First-principles data

* ZrAu2Al2, slab model of the (100) surface, ca. 8 Å thick: hybrid DFT (HSE06) work function 4.51 eV
* CaNbBi2O8 (space group Cmmm), (010) surface, 10.7 Å film: DFT (r2SCAN) density of states within about 0.2 eV of the Fermi level 0.154 states/eV per atom
* Ti3Ge (space group Cmcm), (110) surface, 10.0 Å film: r2SCAN+SOC work function 3.53 eV
* 3R-ScAgO2: DFT-PBEsol formation energy -2.32 eV per atom
* Pb3Cd3S5Se (space group P1, #1), neutral sulfur on the lead site (site 2 of 3), 24-atom supercell, elemental reference states: DFT (LDA) (remark: doubtful: it includes the strain energy of another functional's geometry) formation energy 1.69 eV
* rock-salt SrS (space group Fm-3m, #225), neutral hydrogen interstitial defect, 32-atom supercell: hybrid DFT (HSE06) (remark: doubtful) calculated widest gap near the Fermi level 1.713 eV; vs expt.: undoped SrS (Fm-3m): band gap = 4.1 eV (298 K)
* KNO2 (space group P2_1/c, #14): DFT-PBEsol volume 18.0 Å³ per atom; vs expt.: KNO2 (Cm): volume = 18.41 Å³/atom (diffraction)
* Hf2NiAl3 (space group P6_3/mmc, #194): HSEsol density of states within about 0.4 eV of the Fermi level 0.607 states/eV per atom